First-principles data

crystal & space group & functional & remark & result & experimental value \\
\hline
S1 Se3 Ta2 & R3m & LDA & doubtful: the average over energy may be far from the value at the Fermi level itself, and can even change the other way & DOS within ~0.4 eV of E$_{F}$ 0.631 states/eV per atom & - \\
BaPbO3 & P63/mmc & PET-OMat-S (machine-learned potential) & - & average volume per atom 18.4 Å3/atom & BaPbO3 (C2/m): volume = 15.47 Å³/atom (diffraction) \\